According to r²SCAN, spinel ZnGa2O4 (No. 227) has an a-axis lattice constant of 8.328 Å, a crystallographic density Dx of 6.183 g/cm3, a mean distance to the closest neighbouring atom of 1.976 Å, a d_min(Ga–first shell) of 1.990 Å and a largest Ga–ligand distance in the first coordination shell of 1.990 Å. Measurements on it find a = 8.335 Å (spinel) and a density of 6.1544 g/cm³.

At the r²SCAN level, ordered Sn0.5Ge0.25Si0.25 (No. 115) ((001) biaxial strain, ε = -1%) shows an a-axis lattice constant of 4.251 Å, a lattice parameter c of 6.110 Å, a crystallographic density Dx of 5.085 g/cm3, a mean distance to the closest neighbouring atom of 2.610 Å, a d_min(Sn–first shell) of 2.602 Å and a largest Sn–ligand distance in the first coordination shell of 2.633 Å.

According to r²SCAN, Mg7ZnO8 (Cmmm) has an a-axis lattice constant of 5.949 Å, a length of lattice vector b of 11.90 Å, a lattice parameter c of 4.205 Å, a crystallographic density Dx of 4.056 g/cm3 and a mean distance to the closest neighbouring atom of 2.094 Å.

According to r²SCAN, BeCN2 (No. 122) (at 6 GPa) has an a-axis lattice constant of 7.474 Å, a lattice parameter c of 5.079 Å, a crystallographic density Dx of 2.296 g/cm3, a mean distance to the closest neighbouring atom of 1.336 Å, a d_min(C–first shell) of 1.218 Å and a largest C–ligand distance in the first coordination shell of 1.218 Å.

According to r²SCAN, TaNbMo8 (Cmmm) (-1% biaxial strain in the (001) plane) has an a-axis lattice constant of 4.446 Å, a length of lattice vector b of 15.78 Å, a lattice parameter c of 4.533 Å, a crystallographic density Dx of 10.88 g/cm3, a mean distance to the closest neighbouring atom of 2.705 Å and a d_min(Nb–first shell) of 2.756 Å.

At the r²SCAN level, ScF3 (No. 164) shows an a-axis lattice constant of 3.699 Å, a lattice parameter c of 4.035 Å, a crystallographic density Dx of 3.540 g/cm3, a mean distance to the closest neighbouring atom of 2.101 Å and an average distance between Sc and its 8 nearest neighbours of 2.143 Å. In the lab, ScF3 (rhombohedral) shows a density of 2.5 g/cm³.

According to r²SCAN, Zr3GeO8 (No. 121) has an a-axis lattice constant of 5.015 Å, a lattice parameter c of 10.49 Å, a crystallographic density Dx of 5.968 g/cm3 and a mean distance to the closest neighbouring atom of 1.944 Å. When it is measured, a = 5.005, c = 10.55 Å (neutron diffraction).

According to r²SCAN, MgZn5S4Se2 (No. 156) ((0001) biaxial strain, ε = -2%) has an a-axis lattice constant of 3.820 Å, a lattice parameter c of 19.48 Å, a crystallographic density Dx of 4.299 g/cm3, a mean distance to the closest neighbouring atom of 2.356 Å, a d_min(Se–first shell) of 2.399 Å and a largest Se–ligand distance in the first coordination shell of 2.466 Å.

According to GGA-PBEsol, defect chalcopyrite MnGa2Se4 has an a-axis lattice constant of 5.588 Å, a lattice parameter c of 10.81 Å, a crystallographic density Dx of 5.022 g/cm3 and a mean distance to the closest neighbouring atom of 2.433 Å. Experiment gives it a = 5.676, c = 10.76 Å (diffraction).

At the r²SCAN level, CaZn (Cmcm) shows an a-axis lattice constant of 4.201 Å, a length of lattice vector b of 11.19 Å, a lattice parameter c of 4.448 Å, a crystallographic density Dx of 3.352 g/cm3 and a mean distance to the closest neighbouring atom of 2.853 Å. Experiment gives CaZn (Cmcm) a = 4.202, b = 11.61, c = 4.442 Å (quoted from ICSD entry 58944, on the paper's own axes) and a density of 3.23 g/cm³ (CrB type, X-ray density, X-ray diffraction).

At the r²SCAN level, SrAl2O4 (No. 5) ((010) biaxial strain, ε = -0.75%) shows an a-axis lattice constant of 8.907 Å, a length of lattice vector b of 5.101 Å, a lattice parameter c of 8.437 Å, a crystallographic density Dx of 3.569 g/cm3, a mean distance to the closest neighbouring atom of 1.856 Å and a d_min(Sr–first shell) of 2.500 Å.

At the r²SCAN level, YPdP (P63/mmc) (+1% biaxial strain in the (0001) plane) shows an a-axis lattice constant of 4.188 Å, a lattice parameter c of 7.492 Å, a crystallographic density Dx of 6.605 g/cm3, a mean distance to the closest neighbouring atom of 2.631 Å, a d_min(Pd–first shell) of 2.418 Å and a largest Pd–ligand distance in the first coordination shell of 2.418 Å.